dhcp cobalt by PBEsol => density 9.418 g/cm³, mean distance to the nearest neighbour 2.443 Å, lattice constant a 2.455 Å, lattice constant c 7.960 Å, shortest distance from Co to another atom 2.443 Å; vs observed: Co (α, hexagonal, P63/mmc): density 8.9 g/cm³
MgCd₃Se₄ (No. 38), -3% uniaxial strain along [100] by PBE => theoretical band gap 0.76 eV
BaMnSb₂ (No. 139), +1% biaxial strain in the (001) plane by HSE06 => largest spin moment on one atom 4.331 μB; vs observed: BaMnSb2 (I4/mmm): ordered moment 3.95 μB (for Mn, at 4 K, by neutron diffraction, on a single crystal)
RuCoAl2 (Fm-3m), -0.8% uniaxial strain along [111] by PBE (remark: without LO-TO splitting) => top optical phonon 351 cm-1